With GFN1-xTB (tight binding), we obtain for ordered In0.5Ga1.5O3 (Cm) a cell volume per atom of 11.9 A^3/atom.
Calculations on half-Heusler ScNiBi (-2.4% isotropic strain within the (001) plane) with LDA yield a cell volume per atom of 18.4 A^3/atom.
Calculations on AuPb4 (Ccce) with MACE-MPA-0 (machine-learned potential) yield a cell volume per atom of 30.2 A^3/atom.
With PET-MAD-S 1.6 (machine-learned potential), we obtain for a two-dimensional structure of Sn4Se3STe4 (biaxial strain ε_∥ = +1%) an E_strain of 1.903 meV per atom and an avg. in-plane σ_2D (tension > 0) of 0.665 N/m.
Calculations on RbKSn2O3 (R-3m) (-1% isotropic strain within the (0001) plane) with SevenNet-0+D3(BJ) (machine-learned potential) yield an E_strain of 1.320 meV per atom and an average in-plane stress (σ_xx + σ_yy)/2 (tensile > 0) of -1.007 GPa.
With PBEsol, we obtain for PbCdSn2S4 (C2/m) (-0.75% isotropic strain within the (100) plane) (remark: doubtful: the gap is so narrow that the bands may be inverted) an electron effective mass m* of 0.24 mₑ.
Calculations on Cs3MnO3 (P21/c) with r2SCAN yield a largest local magnetic moment (spin contribution) of 3.550 μ_B.
Calculations on In3GaN4 (Pm) with PBEsol yield a ⟨d⟩ from the Ga site to its 4 NNs of 1.992 angstrom.
Calculations on Ge2Si (Imm2) (pressurized to 8 GPa) with HSE06 yield a calculated VBM–CBM gap of 0.97 eV.
With PBE, we obtain for RuAl2 (P-3m1) a formation energy from the elements of -0.29 eV per atom.
With PET-MAD-S 1.6 (machine-learned potential), we obtain for MgZn2O3 (Cmc21) (+3% biaxial strain in the (001) plane) an E_strain of 12.41 meV per atom and an average in-plane stress (σ_xx + σ_yy)/2 (tensile > 0) of 5.214 GPa.
With PW91, we obtain for W3GaC (Pm-3m) (remark: doubtful: it includes the strain energy of another functional's geometry) a formation energy from the elements of 0.31 eV per atom.
Calculations on M'-yttrium orthotantalate (+0.8% isotropic strain within the (001) plane) with PBE yield an E_strain of 0.935 meV per atom and an average in-plane stress (σ_xx + σ_yy)/2 (tensile > 0) of 1.739 GPa.
With PBEsol, we obtain for ZrAg5Sn2 (Pmm2) a formation energy from the elements of -0.09 eV per atom.
Calculations on Hf3Nb2Cr3N8 (Pm) (+3% biaxial strain in the (100) plane) with PBEsol yield a total magnetic moment per atom of 0.42 μ_B/atom.
Calculations on indium(II) telluride (InTe) (R3m) with HSE06+D4 yield a calculated VBM–CBM gap of 0.83 eV. As measured, InTe (tetragonal TlSe-type, I4/mcm) has a band gap of 0.4 eV (77 K, scanning tunnelling spectroscopy).